Calculated properties

Formula  Symmetry  System  Theory  Remark  Result  expt.
rhombohedral GeCl3  R-3  at a pressure of 4 GPa  GW (G0W0@HSE06)  -  onset of strong absorption (10 per μm) 6.847 eV; extinction coefficient at 589 nm 0.000  -
orthorhombic CdMg2ZnTe4  Pmm2  -  r²SCAN  -  hole mass (harmonic mean over directions) 0.336 m_e  -
triclinic ReWCr10  P-1  -  HISS  -  calculated band gap 0.00 eV  -
Mg4Rh2CoAu  R-3m  -  LDA  -  net moment 0.07 μB/atom  -
B19 TiAu martensite  -  +1.5% strain applied along the [010] axis  r²SCAN  -  volume 17.0 Å³/atom  unstrained TiAu (Pm-3m): volume = 17.23 Å³/atom (diffraction)
trigonal Ba2CoZnO2S2  P3m1  +3.6% biaxial strain in (0001), no Poisson relaxation  PBEsol+DMFT  -  largest lasting moment of a d shell in the paramagnet 2.850 μB; largest instantaneous moment of a d shell 2.881 μB  -
trigonal MgZn5Se2Te4  P3m1  [1-100] axis strained by +2.25%, remaining dimensions unchanged  LDA  -  calculated band gap 0.48 eV  -
triclinic Hf2ZrSnS8  P1  -  evGW@r2SCAN  -  calculated smallest direct gap 2.026 eV  -
tetragonal MgAg2ZrSe4  I-4  same cell size and shape as MgAg2TiSe4  HSE12s  -  mean electron mass 0.68 m_e  -
orthorhombic NbV2Si6  C222  -  PBEsol  -  volume 13.2 Å³/atom  -
Fe3NiN4  P-43m  -  PET-OMat-S (machine-learned potential)  without LO-TO splitting  top optical phonon 623 cm-1  -
monoclinic Pd3Au2Ga2  C2/m  -  AM05  -  density of states within about 0.2 eV of the Fermi level 0.383 states/eV per atom  -